Calculated properties

With SevenNet-0+D3(BJ) (machine-learned potential), we obtain for ZnTe (P6422, No. 181) (+2.4% (11-20) biaxial strain, out-of-plane dimension fixed) (remark: without LO-TO splitting) an ω_max(Γ) of 157 cm⁻¹. Experiment gives unstrained ZnTe (zinc blende, F-43m) a highest zone-centre phonon of 177 cm⁻¹ (single crystal, 300 K, off-resonance Raman).
Calculations on Zn5HgS3Se3 (P3m1, No. 156) with Stillinger-Weber (force field) (remark: without LO-TO splitting) yield an ω_max(Γ) of 439 cm⁻¹.
With r2SCAN, we obtain for Ca2GeO4 (Pbam) (remark: without LO-TO splitting) an ω_max(Γ) of 686 cm⁻¹.
With r2SCAN, we obtain for chalcopyrite GaCuTe2 (+1.5% [110] uniaxial strain) (remark: without LO-TO splitting) an ω_max(Γ) of 204 cm⁻¹.
With HSE06, we obtain for Au2RuCo (I-4m2, No. 119) (in the RuRhAu2 lattice) (remark: without LO-TO splitting) an ω_max(Γ) of 188 cm⁻¹.
Calculations on In2Al2AsSb3 (R3m) with PBEsol (remark: without LO-TO splitting) yield an ω_max(Γ) of 340 cm⁻¹.
Calculations on Ta2MoNi (P4/mmm) with r2SCAN (remark: without LO-TO splitting) yield an ω_max(Γ) of 249 cm⁻¹.
Calculations on GaB2As3 (P3m1, No. 156) with PBEsol (remark: without LO-TO splitting) yield an ω_max(Γ) of 658 cm⁻¹.
Calculations on NbBiO4 (C2/c, No. 15) (+2% (001) biaxial strain) with HSE06 (remark: without LO-TO splitting) yield an ω_max(Γ) of 800 cm⁻¹. In the lab, unstrained NbBiO4 (Pnna) shows a highest zone-centre phonon of 894 cm⁻¹ (powder, Raman scattering at room temperature).
Calculations on Sn3TeS2Se3 (P3m1, No. 156) (in the Pt3TeS2Se3 lattice) with r²SCAN+D3(BJ) (remark: without LO-TO splitting) yield an ω_max(Γ) of 338 cm⁻¹.
Calculations on Bi2S3 (R-3c, No. 167) with PBEsol (remark: without LO-TO splitting) yield an ω_max(Γ) of 284 cm⁻¹.
Calculations on Fr2BaSrF6 (Fm-3m) (-2% biaxial strain in the (111) plane) with HISS (remark: without LO-TO splitting) yield an ω_max(Γ) of 427 cm⁻¹.
Calculations on YGeNO2 (Imma, No. 74) with BEEF-vdW (remark: without LO-TO splitting) yield an ω_max(Γ) of 718 cm⁻¹.
Calculations on CsY2TlS4 (P-6m2) with rVV10+SOC (remark: without LO-TO splitting) yield an ω_max(Γ) of 299 cm⁻¹.
With PET-MAD-S 1.6 (machine-learned potential), we obtain for Zn3Hg2S2Te3 (Imm2, No. 44) (-1% [100] uniaxial strain) (remark: without LO-TO splitting) an ω_max(Γ) of 274 cm⁻¹.
Calculations on GaCl2I (C2/m) (at 1.5 GPa) with LDA (remark: without LO-TO splitting) yield an ω_max(Γ) of 417 cm⁻¹.
With PET-OMAD-S (machine-learned potential), we obtain for RuLuNaH6 (F-43m, No. 216) (remark: without LO-TO splitting) an ω_max(Γ) of 1861 cm⁻¹.
Calculations on Fe3Mn (P63/mmc, No. 194) with MEAM (force field) (remark: without LO-TO splitting) yield an ω_max(Γ) of 249 cm⁻¹.
Calculations on Ta4TiHf (F-43m, No. 216) with PET-OMat-S (machine-learned potential) (remark: without LO-TO splitting) yield an ω_max(Γ) of 242 cm⁻¹.
Calculations on Zr2Hf (P6/mmm, No. 191) with rev-vdW-DF2 (remark: without LO-TO splitting) yield an ω_max(Γ) of 168 cm⁻¹.
With r²SCAN+D3(BJ), we obtain for Lu4S3O4 (Amm2, No. 38) (remark: without LO-TO splitting) an ω_max(Γ) of 587 cm⁻¹.
With PET-MAD-S 1.6 (machine-learned potential), we obtain for MoWV2 (Fm-3m, No. 225) (6 GPa) (remark: without LO-TO splitting) an ω_max(Γ) of 275 cm⁻¹.
With SevenNet-0 (machine-learned potential), we obtain for Ir2Sc3Hf (Fmm2, No. 42) (in the HfSc3Co2 lattice) (remark: without LO-TO splitting) an ω_max(Γ) of 198 cm⁻¹.
Calculations on K2Fr2OI2 (I4/mmm, No. 139) with optPBE-vdW (remark: without LO-TO splitting) yield an ω_max(Γ) of 239 cm⁻¹.
With HSE06, we obtain for ScLa2Ga3 (P4/mmm) (remark: without LO-TO splitting) an ω_max(Γ) of 196 cm⁻¹.
With rVV10, we obtain for beta-GaS (P63/mmc) (+3% uniaxial strain along [11-20], other dimensions held) (remark: without LO-TO splitting) an ω_max(Γ) of 333 cm⁻¹. When unstrained GaS (β, P63/mmc) is measured, the highest zone-centre phonon is 357.6 cm⁻¹ (298 K, A1g mode, Raman).
Calculations on rock-salt YN (+1.5% [001] uniaxial strain) with PBEsol (remark: without LO-TO splitting) yield an ω_max(Γ) of 210 cm⁻¹.
Calculations on Mg2GeO4 (Fd-3m, No. 227) (9 GPa) with rigid-ion Morse (force field) (remark: without LO-TO splitting) yield an ω_max(Γ) of 929 cm⁻¹. Measurements on Mg2GeO4 (Fd-3m) at ambient pressure find a highest zone-centre phonon of 777 cm⁻¹ (powder, Raman).
Calculations on SnZnNa2Te4 (I-4, No. 82) with PBEsol (remark: without LO-TO splitting) yield an ω_max(Γ) of 190 cm⁻¹.
Calculations on Nb2CN (P3m1) with PET-OMat-S (machine-learned potential) (remark: without LO-TO splitting) yield an ω_max(Γ) of 600 cm⁻¹.
With r2SCAN, we obtain for CuAuBa2 (R3m, No. 160) (-2.4% [1-100] uniaxial strain) (remark: without LO-TO splitting) an ω_max(Γ) of 144 cm⁻¹.
With MACE-MPA-0 (machine-learned potential), we obtain for In6Ir (P4/mmm, No. 123) (3 GPa) (remark: without LO-TO splitting) an ω_max(Γ) of 162 cm⁻¹.